First-principles data

formula & space group & case & functional & remark & result & experiment \\
\hline
CoAsO4 & C2/m & - & sX-LDA & - & CBM effective mass 0.53 m_0 & - \\
ZrSn3SSe7 & P1 & Cl replacing Se (site 1 of 7), 1 of 14 replaced & HSE06+D3(BJ) & doubtful: it includes the strain energy of another functional's geometry & substitution energy E_sub -1.30 eV & - \\
AgBr3 & R-3m & (11-20) surface, 8.4 Å film & r²SCAN & - & calculated direct band gap 1.348 eV & - \\
In6GaP3Sb4 & Cm & - & r²SCAN & - & average nearest-neighbor distance around P (CN = 4) 2.573 Å & - \\
Hf5CN4(110) surface & C2/m & 6.0 Å slab & HSE & - & calculated band gap 0.00 eV & - \\
HgZn2S3 & R3m & Mg replacing Zn (site 1 of 2), 1 of 8 replaced & r²SCAN & - & substitution energy E_sub -1.36 eV & - \\
Sr3LaFe4O12 & Im-3m & neutral O vacancy defect, 40-site supercell, all Δμ = 0 relative to the elemental phases & HSE & doubtful: it includes the strain energy of another functional's geometry & ΔE_f 0.53 eV & - \\
rock-salt ScS & Fm-3m & Te replacing S, 1 of 16 replaced & r²SCAN & - & unit-cell parameter a 5.259 Å; doped-site bond distance d_avg, averaged over the 6 nearest neighbours 2.824 Å; volume change per atom 2.857 % & - \\
AuCu & Pmma & neutral Au vacancy defect, supercell size: 32 atoms, chemical potential limit: Cu-rich & PET-MAD-S 1.6 (machine-learned potential) & doubtful: it relaxed to a cell whose proportions differ from the given one's by over 8% & ΔE_f 1.15 eV & - \\
AlInGa10P8As4 & Cm & - & SOGGA & doubtful: it includes the strain energy of another functional's geometry & enthalpy of formation -0.32 eV atom⁻¹ & - \\
CdZnSSe & Pm & neutral Se vacancy defect (site 1 of 4), 32-atom host supercell & HSE & - & calculated largest energy gap near the Fermi level 1.867 eV; calculated HOMO-LUMO gap 1.867 eV & Cd0.5Zn0.5S0.5Se0.5 (wurtzite, P63mc): band gap 2.45 eV (film, 300 K, optical transmission) \\
InSb & - & - & HSE & - & calculated largest energy gap near the Fermi level 0.435 eV; calculated HOMO-LUMO gap 0.435 eV & band gap 0.18 eV (cubic, 300 K) \\
Ta3Mo & Pmma & - & r²SCAN & - & enthalpy of formation -0.10 eV atom⁻¹ & - \\
Ba2Ir2SnSi & P4mm & - & OFR2 & - & electronic DOS in a window of about ±0.4 eV centered on the Fermi energy 0.579 states/eV per atom & - \\
Ba2Sr2IrS6 & R32 & - & r²SCAN & - & density ρ 4.918 g/cm³; average nearest-neighbor distance 2.668 Å; unit-cell parameter a 11.62 Å; cell parameter along the c axis 14.47 Å; average nearest-neighbor distance around Ba (CN = 6) 3.112 Å; average nearest-neighbor distance around Sr (CN = 6) 3.101 Å & - \\
MgHfPtPd & F-43m & neutral Pt-on-Mg antisite, 32-atom cell, from the pure elements & mBEEF & doubtful: it includes the strain energy of another functional's geometry & ΔE_f 0.56 eV & - \\
Fe13Si3 & Pm-3m & neutral C in an interstitial position, supercell size: 32 atoms, chemical potential limit: Fe-rich & SOGGA & doubtful: it includes the strain energy of another functional's geometry & ΔE_f 0.95 eV & - \\
SnPt3S4Se4 & P-3m1 & neutral Sn-on-S antisite (site 1 of 2), 36-atom cell & HSE06+D3(BJ) & - & calculated largest energy gap near the Fermi level 0.322 eV; calculated HOMO-LUMO gap 0.000 eV & - \\
BiInO3(001) surface & Pnma & 5.6 Å slab & HSE & - & CBM depth below vacuum 2.54 eV & - \\
SrY2O4 & Fd-3m & Ca replacing Y, 1 of 8 replaced & GGA-PBEsol & - & substitution energy E_sub 3.99 eV & - \\
TiTaNi2Si2 & Amm2 & - & PET-OMat-S (machine-learned potential) & - & incompressibility 163 GPa & - \\
AlN & F-43m & - & TPSSh & - & calculated largest energy gap near the Fermi level 4.068 eV; calculated HOMO-LUMO gap 4.068 eV & band gap 5.34 eV (zincblende) \\
Gd2Ge2O7 & P1 & neutral Gd vacancy defect (site 2 of 4), 44-site supercell, all Δμ = 0 relative to the elemental phases & HSE & doubtful: it includes the strain energy of another functional's geometry & ΔE_f 15.39 eV & - \\
Ga3AlN4(11-20) surface & R3m & 6.3 Å slab & optB88-vdW & - & calculated band gap 1.84 eV & Al0.25Ga0.75N (alloy): optical gap 4.2 eV (film, nanostructure, 10 K, approximate absorption edge, waveguide layer in GaN quantum dot heterostructure, photoluminescence excitation) \\
Sc2In3GaN6 & Cm & - & HSE & - & calculated largest energy gap near the Fermi level 2.152 eV; calculated HOMO-LUMO gap 2.152 eV & - \\
YNi4Sn6(001) surface & I-42m & 9.3 Å slab & LDA & - & electronic DOS in a window of about ±0.2 eV centered on the Fermi energy 0.609 states/eV per atom & - \\
YFe4Ge2 & - & (100) film, thickness of about 7 Å, with substitution of the outermost Ge by Si & GGA-PBEsol & - & electronic DOS in a window of about ±0.2 eV centered on the Fermi energy 0.947 states/eV per atom; spin polarisation near the Fermi level -17.76 %; largest local magnetic moment (spin contribution) 2.003 μB & - \\
Na2IrO4(001) surface & C2/m & 5.2 Å slab & TASK & - & net magnetization 0.14 Bohr magnetons per atom & - \\
MgZrIrAl(110) surface & F-43m & 6.8 Å slab & HSE & - & calculated band gap 0.00 eV & - \\
ZrSe2I2 & C2/m & sheet, 1 monolayer & HSE06+D3 & - & calculated direct band gap 2.223 eV & - \\
Sr2SnPbH12 & R-3 & - & r2SCAN-L & - & cell volume per atom 11.5 Å^3/atom & - \\
Cu3Sn(10-10) surface & P63/mmc & 14.3 Å slab & GGA-PBEsol & - & E_vac − E_F 4.47 eV & - \\